We ran HSE12s on a neutral Zn vacancy in Cu7Zn in Fm-3m (32-atom cell) and found that its electronic DOS in a window of about ±0.4 eV centered on the Fermi energy is 0.234 states/eV per atom.
When mercury replacing indium (site 1 of 3) in In₆GaSb₇ in C2/m (site fraction 1/18) is calculated with r²SCAN, the electronic DOS in a window of about ±0.4 eV centered on the Fermi energy is 0.545 states/eV per atom.
We ran HSE06+D3(BJ) on VMo₂TaS₈ in P6̄m2 and found that its electronic DOS in a window of about ±0.4 eV centered on the Fermi energy is 0.178 states/eV per atom, its spin polarisation of the electronic states near the Fermi level is 9.45 % and its highest spin moment of any atom is 1.171 Bohr magnetons.
When germanium replacing antimony in Y₂Sb in I4/mmm (site fraction 1/10) is calculated with HSE, the electronic DOS in a window of about ±0.4 eV centered on the Fermi energy is 0.876 states/eV per atom.
We ran HSE on chromium replacing niobium in ordered Ta₀.₅Nb₀.₅C in P6̄m2 (site fraction 1/8) and found that its electronic DOS in a window of about ±0.4 eV centered on the Fermi energy is 0.279 states/eV per atom, its spin polarisation of the electronic states near the Fermi level is 5.95 % and its highest spin moment of any atom is 2.933 Bohr magnetons.
We ran mBEEF on Ta₄NiPt in I422 and found that its electronic DOS in a window of about ±0.4 eV centered on the Fermi energy is 0.768 states/eV per atom and its formation energy referenced to the I4/mcm phases of Ta₂Ni and Ta₂Pt is -8.281 meV/atom.
We ran r²SCAN on germanium replacing carbon in niobium gallium carbide MAX phase (site fraction 1/8) and found that its electronic DOS in a window of about ±0.4 eV centered on the Fermi energy is 0.439 states/eV per atom.
We ran HSE on Mg substituting for Ag in Ca3Pd2Ag in P4/mmm (1 in 4) and found that its electronic DOS in a window of about ±0.4 eV centered on the Fermi energy is 0.329 states/eV per atom.
When hafnium replacing titanium (next to 6 Ga and 6 Ti) in Ti₂Ga in Cmcm (doped with 6.25% hafnium) is calculated with HSE, the electronic DOS in a window of about ±0.4 eV centered on the Fermi energy is 0.563 states/eV per atom.
We ran optB88-vdW on a neutral vanadium antisite on the titanium site in TiNbV₄ in F4̄3m (24 atoms/cell) and found that its electronic DOS in a window of about ±0.4 eV centered on the Fermi energy is 1.562 states/eV per atom.
When a neutral Pd-on-Al antisite (4-fold site) in La2Pd4InAl3 in C222 (30-atom cell) is calculated with HSE, the electronic DOS in a window of about ±0.4 eV centered on the Fermi energy is 0.537 states/eV per atom.
When CeRuSiH in P4/nmm is calculated with r²SCAN, the electronic DOS in a window of about ±0.4 eV centered on the Fermi energy is 0.864 states/eV per atom, the spin polarisation of the electronic states near the Fermi level is 54.07 % and the highest spin moment of any atom is 0.713 Bohr magnetons. As measured, CeRuSiH (P4/nmm) has an ordered moment of 1.68 μB (for Ce, 1.5 K, neutron powder diffraction).
When cobalt replacing iridium in LaIrAl₂ in R3m (site fraction 1/16) is calculated with r2SCAN+rVV10, the electronic DOS in a window of about ±0.4 eV centered on the Fermi energy is 0.641 states/eV per atom.
We ran MS-PBEl on YbMgGe in Pnma and found that its electronic DOS in a window of about ±0.4 eV centered on the Fermi energy is 0.132 states/eV per atom.
We ran HSE on Mn substituting for Mg in CaMg2Rh in Pnma (1 in 16) and found that its electronic DOS in a window of about ±0.4 eV centered on the Fermi energy is 0.397 states/eV per atom, its spin polarisation of the electronic states near the Fermi level is -1.60 %, its total spin magnetic moment of the cell is 4.545 Bohr magnetons and its highest spin moment of any atom is 4.364 Bohr magnetons.
We ran DFT-LDA on YMnFeGe₂ in F222 and found that its electronic DOS in a window of about ±0.4 eV centered on the Fermi energy is 0.736 states/eV per atom, its spin polarisation of the electronic states near the Fermi level is -27.92 % and its highest spin moment of any atom is 2.136 Bohr magnetons.
We ran GGA-PBEsol on Ir₃Ge in I4/mcm and found that its electronic DOS in a window of about ±0.4 eV centered on the Fermi energy is 0.622 states/eV per atom.
When a neutral missing carbon atom (next to 3 Ta and 3 Ti) in Ta₂Ti₃C₅ in R3̄m (40 atoms/cell) is calculated with r2SCAN+SOC, the electronic DOS in a window of about ±0.4 eV centered on the Fermi energy is 0.252 states/eV per atom.
When Ag substituting for Pt (next to 6 Zn) in La2Pt5Zn5 in Pmmm (1 in 10) is calculated with r²SCAN, the electronic DOS in a window of about ±0.4 eV centered on the Fermi energy is 0.456 states/eV per atom.
We ran r2SCAN+SOC on selenium replacing fluorine (site 2 of 3) in Ba₂F₅ in Ibam (site fraction 1/20) (remark: doubtful: the average over energy may be far from the value at the Fermi level itself, and can even change the other way) and found that its electronic DOS in a window of about ±0.4 eV centered on the Fermi energy is 0.101 states/eV per atom.
We ran r2SCAN+SOC on hafnium replacing strontium (14-fold site) in Sr₅Al₆ in P6̄m2 (site fraction 1/20) and found that its electronic DOS in a window of about ±0.4 eV centered on the Fermi energy is 0.513 states/eV per atom.
When a neutral missing copper atom in VCuGa₂ in P4/mmm (32 atoms/cell) is calculated with GGA-PBEsol, the electronic DOS in a window of about ±0.4 eV centered on the Fermi energy is 0.438 states/eV per atom.
When hafnium replacing niobium in Z-phase NbCrN (site fraction 1/8) is calculated with r²SCAN, the electronic DOS in a window of about ±0.4 eV centered on the Fermi energy is 0.348 states/eV per atom.
When scandium replacing zirconium (8-fold site) in Zr₅Ge₄ in P6₃/mcm (site fraction 1/20) is calculated with GGA-PBEsol, the electronic DOS in a window of about ±0.4 eV centered on the Fermi energy is 0.572 states/eV per atom.
When neutral interstitial magnesium in Mg₆Ga₅N in R3̄c (24 atoms/cell) is calculated with HSE, the electronic DOS in a window of about ±0.4 eV centered on the Fermi energy is 0.267 states/eV per atom.
When ScAgGa in P63/mmc is calculated with HSE, the electronic DOS in a window of about ±0.4 eV centered on the Fermi energy is 0.481 states/eV per atom.
We ran GGA-PBEsol on Bi substituting for Ag in Ag2InSnTe4 in I-42m (1 in 8) and found that its electronic DOS in a window of about ±0.4 eV centered on the Fermi energy is 0.274 states/eV per atom.
We ran r²SCAN on a neutral nickel antisite on the silicon site (9-fold site) in MoNi₂Si₃ in Pmc2₁ (24 atoms/cell) and found that its electronic DOS in a window of about ±0.4 eV centered on the Fermi energy is 0.468 states/eV per atom.
We ran HSE on a neutral missing gallium atom (site 2 of 2) in ordered In₀.₅Ga₀.₅Sb in C222 (36 atoms/cell) and found that its electronic DOS in a window of about ±0.4 eV centered on the Fermi energy is 0.366 states/eV per atom.
When a neutral missing aluminum atom (next to 11 Al and 1 Ni) in NiAl₈ in I4/mmm (27 atoms/cell) is calculated with HISS, the electronic DOS in a window of about ±0.4 eV centered on the Fermi energy is 0.362 states/eV per atom.
We ran r2SCAN+D3(BJ)-ATM+SOC on Cd substituting for Ag (next to 2 Ag, 4 Cu, 2 In and 3 Sn) in Ag3Cu2InSn2 in Pm (1 in 12) and found that its electronic DOS in a window of about ±0.4 eV centered on the Fermi energy is 0.310 states/eV per atom.
When InTe in Fm-3m is calculated with WC, the electronic DOS in a window of about ±0.4 eV centered on the Fermi energy is 0.456 states/eV per atom.